Calculated properties

1. Ba₉Nb₂OCN₁₀ (P1̄): DFT (r2SCAN) energy of formation -1.24 eV/atom
2. ZnMgSi₂P₄ (I4̄): hybrid DFT (HSE06) energy of formation -0.43 eV/atom
3. Ti₄ON (I4₁md): DFT (r2SCAN) energy of formation -1.70 eV/atom
4. scandium disilicide (Cmmm): DFT (r2SCAN) energy of formation -0.45 eV/atom
5. Zn₆VO₁₆P₃ (P1): DFT (r2SCAN) energy of formation -2.13 eV/atom
6. aluminium arsenite (Pnma): r2SCAN+rVV10 energy of formation -2.13 eV/atom
7. CdMn (Pm3̄m): DFT (r2SCAN) energy of formation 0.07 eV/atom
8. BaAgS₂O₈ (C2/m): DFT (r2SCAN) energy of formation -1.69 eV/atom
9. Mn₂Ag₃Ba₄O₄Se₄ (Ibam): DFT (r2SCAN) energy of formation -1.80 eV/atom
10. zinc chromate(VI) (Cmcm): DFT (r2SCAN) energy of formation -1.77 eV/atom
11. scheelite-type hafnium germanate: DFT (r2SCAN) energy of formation -2.84 eV/atom
12. Sc₃AuO₆ (P1̄): hybrid DFT (HSE06) energy of formation -2.76 eV/atom
13. NiZr₃O (Cmcm): DFT (r2SCAN) energy of formation -1.40 eV/atom
14. K2NiF4-type AlNdCaO₄ (I4mm): hybrid DFT (HSE06) energy of formation -3.27 eV/atom
15. half-Heusler PtTiGe (F4̄3m): r2SCAN+rVV10 energy of formation -0.96 eV/atom
16. Mg₄TeSe₂S (P4̄m2): r2SCANh energy of formation -1.43 eV/atom
17. B2 ZnSc: DFT (r2SCAN) energy of formation -0.41 eV/atom; vs experiment: formation enthalpy -83 kJ/mol (298 K, high-temperature direct synthesis calorimetry)
18. ZrHfN (P3m1): DFT (r2SCAN) energy of formation -1.36 eV/atom
19. Ta₃ZrC₄ (Cmmm): DFT (r2SCAN) energy of formation -0.79 eV/atom
20. Re₂MoTi (Fm3̄m): DFT (r2SCAN) energy of formation -0.34 eV/atom
21. chalcopyrite cadmium tin diarsenide (I4̄2d): r2SCAN+rVV10 energy of formation -0.18 eV/atom; vs experiment: formation enthalpy -0.157 eV/atom
22. arsenic dioxide (Pnma): HSE06+D3 energy of formation -1.18 eV/atom; vs experiment: As2O4 (phase not stated): formation enthalpy -176 kcal/mol (298 K)
23. VTaC₂ (R3̄m): DFT (r2SCAN) energy of formation -0.58 eV/atom
24. As₂TeSe₂ (R3m): DFT (r2SCAN) energy of formation -0.05 eV/atom
25. Ca3GaN3 (P21/c): DFT (r2SCAN) energy of formation -0.92 eV/atom
26. hcp Zn (P63/mmc): r2SCAN+rVV10 energy of formation 0.00 eV/atom
27. RuTm (Pm3̄m): DFT (r2SCAN) energy of formation -0.48 eV/atom
28. SrSnGeO5 (C2/c): r2SCAN+rVV10 energy of formation -2.36 eV/atom
29. GeVO(PO4) (P-1): r2SCAN+U energy of formation -2.25 eV/atom
30. Pt₇Mn (Fm3̄m): DFT (r2SCAN) energy of formation -0.27 eV/atom
31. Pb₄Pd₁₅Hf (P4/mmm): DFT (r2SCAN) energy of formation -0.44 eV/atom
32. cubic Al₃Pu: DFT (r2SCAN) energy of formation -0.36 eV/atom; vs experiment: Al3Pu (phase not stated): formation enthalpy -180.8 kJ/mol, or -0.4685 eV/atom